First-principles data

compound, space group, case, functional, remark, result, experiment
cubic zinc monosulfide, -, "ε_[001] = +2%, uniaxial", r²SCAN+D4, -, volume 19.4 Å³/atom, unstrained ZnS (F-43m): volume = 19.09 Å³/atom (diffraction)
Ba2MgB2S6, C2/m, -, PET-MAD-S 1.6 (machine-learned potential), -, formation energy -1.52 eV/atom, -
BiCuO4, Cmmm, (001)-plane biaxial strain: +1%, HSE06, -, volume 11.6 Å³/atom, -
ScV5, Cmmm, -, vdW-DF, -, density of states within about 0.2 eV of the Fermi level 1.682 states/eV per atom, -
Ti4MoWAl6, C2/m, "+1.6% strain along the [010] axis, no transverse cell relaxation", SCAN+rVV10, -, density of states within about 0.4 eV of the Fermi level 0.581 states/eV per atom, -
MgO (magnesium monoxide), P4_2/mnm, -, r²SCAN+D3(BJ)-ATM, without LO-TO splitting, highest zone-center phonon 630 cm-1, "MgO (rocksalt, Fm-3m): highest zone-centre phonon = 401 cm⁻¹ (powder, IR absorption)"
Sc2TaTi3Fe6, I4mm, -, GGA-PBEsol, -, bulk modulus 186 GPa, -
YZn2Ge, P4/mmm, (001)-plane biaxial strain: +0.8%, LDA, -, "density of states within about 0.2 eV of the Fermi level 0.275 states/eV per atom; mean Fermi velocity 9.090 10⁵ m/s; energy relative to the unstrained cell 1.696 meV/atom; mean in-plane stress, positive in tension 1.865 GPa", -
Ca2PtGaO6, R-3, at 4 gigapascals, r²SCAN, -, change in volume -2.123 %, -
HfPt2S3Se3, P3m1, -, r²SCAN+D3(BJ), -, hole mass (harmonic mean over directions) 0.354 m_e, -
AgBO2, C2/c, -, RPA@r²SCAN, -, formation energy -1.63 eV/atom, -
ordered Sr1.5Ca0.5Ga, P4/mmm, -, GGA-PBEsol, -, resistivity at 300 K 53.5 μΩ cm, -
ordered BeTe0.75Se0.25, Amm2, (010)-plane biaxial strain: +2%, HISS, -, lowest optical phonon at the zone centre (negative if imaginary) 33.60 cm⁻¹, -
LiSeAsS, Pm, -, r²SCAN, doubtful, hole mass (harmonic mean over directions) 0.299 m_e, -
Cu3AsS4, P-43m, +0.8% biaxial strain in the (001) plane, PBEsol+D3, -, "density of states within about 0.2 eV of the Fermi level 0.286 states/eV per atom; energy relative to the unstrained cell 0.556 meV/atom; mean in-plane stress, positive in tension 0.675 GPa", -
LuBiO3, R3c, -, GGA-PBEsol, -, mean electronic relative permittivity 5.716; long-wavelength refractive index (mean over directions) 2.391; birefringence (extraordinary less ordinary index) -0.047, -
Si4GeC3, P-43m, (001)-plane biaxial strain: -1.6%, r²SCAN, -, lowest optical phonon at the zone centre (negative if imaginary) 214.5 cm⁻¹, -
BaAl2O4 (barium aluminum oxide), P6_322, "ε_[1-100] = -0.75%, uniaxial", PET-MAD-S 1.6+D3(BJ) (machine-learned potential), -, "energy relative to the unstrained cell 0.292 meV/atom; uniaxial stress, positive in tension -0.857 GPa", -
AlTe (aluminium monotelluride), Fm-3m, "+1.5% strain along the [001] axis, no transverse cell relaxation", r²SCAN, without LO-TO splitting, highest zone-center phonon 129 cm-1, -
Rb2NaAlH6, Fm-3m, -, r²SCAN, -, static dielectric constant 7.4, -
BeZnS2, Pmn21, -, GGA-PBEsol, -, formation energy -0.94 eV/atom, -
Cu2SiS3, Cmc2_1, -, HSE06, -, calculated smallest direct gap 2.738 eV, Cu2SiS3 (Cc): band gap = 2.56 eV (powder)
Sr2IrRuFe2Pb4, C222, -, GGA-PBEsol, -, lowest optical phonon at the zone centre (negative if imaginary) -52.91 cm⁻¹, -
AcLu3O4Se2, Cm, -, GGA-PBEsol, -, mean electronic relative permittivity 5.807; long-wavelength refractive index (mean over directions) 2.410, -